DFT results

crystal & space group & case & method & remark & result & experiment \\
\hline
BaIn2As2 & P2/m & Ge substituting for As (site 2 of 4), 1 in 16 & GGA-PBEsol & - & substitution energy 1.1 eV & - \\
ScNi6Si6 & P-31m & Cu substituting for Ni, 1 in 18 & r²SCAN & - & substitution energy 0.9 eV & - \\
ScInCrF$_6$ & C2 & (100) facet, 5.8 Å thick film & r²SCAN & - & ionization energy 4.7 eV & - \\
Ga3AlSeTe5 & Cm & (010) surface, 8.3 Å film & HSE & - & ionization energy 5.9 eV & - \\
CdZn3S4 & P-4m2 & Sb substituting for Zn (site 1 of 2), 1 in 12 & HSE & doubtful & calculated widest DOS gap near the Fermi level E$_F$ 0.814 eV & Cd0.25Zn0.75S (alloy, P63mc): band gap 3.2 eV (film, optical absorption) \\
aluminate sodalite Cd$_4$Al$_6$O$_{12}$Te & - & neutral Cd vacancy, 46-atom cell, chemical potentials of the pure elements & GGA-PBEsol & - & ΔE$_f$ 5.5 eV & - \\
WPd$_3$Cu$_2$ & P4/mmm & - & MACE-MPA-0 (machine-learned potential) & without LO-TO splitting & maximum zone-center phonon frequency (no LO-TO splitting) 216 cm^-1 & - \\
MgCd$_2$Hg$_2$S$_5$ & Imm2 & (100) facet, 6.2 Å thick film & HSE & - & calculated energy gap 2.0 eV & - \\
delafossite silver indium oxide & - & - & GGA-PBEsol & - & unit-cell parameter a 3.283 angstrom; c 18.82 angstrom; density ρ 7.225 g/cm3; average nearest-neighbor distance ⟨d$_{NN}$⟩ 2.091 angstrom; average nearest-neighbor distance around O (CN = 4) 2.149 angstrom & a = 3.276, c = 18.875 Å (3-layer polytype, powder X-ray diffraction) \\
ordered NaBr$_{0.2}$I$_{0.8}$ & I4/mmm & I-site S (site 2 of 2), 1 in every 12 substituted & GGA-PBEsol & - & substitution energy 2.6 eV & - \\
lithium azide (LiN3) & C2/m & (010) surface, 8.2 Å film & HSE & - & specific surface energy 0.2 J/m2 & - \\
InAl$_2$P$_2$As & Cm & neutral As on the P site (next to 3 Al and 1 In), 36-atom host supercell & r²SCAN & - & average displacement of first-nearest-neighbor atoms away from the defect site 0.058 angstrom; maximum change in position of a host atom 0.060 angstrom & - \\
monoclinic niobium(IV) telluride & C2/m & Nb-site Cd (site 2 of 2), 1 in every 9 substituted & SOGGA & doubtful: it includes the strain energy of another functional's geometry & substitution energy 2.1 eV & - \\
Ag$_2$In$_2$Te$_3$S & C2 & - & r²SCAN & - & E$_{form}$ -0.4 eV per atom & - \\
Ta$_2$AlC & R3m & - & r²SCAN & - & density of states within about 0.4 eV of the Fermi energy 0.292 states/eV per atom & - \\
AuAg$_4$In & - & (100)-oriented slab, thickness t ≈ 13 Å (ordered-cell indices) & r²SCAN & - & work function φ 4.1 eV & - \\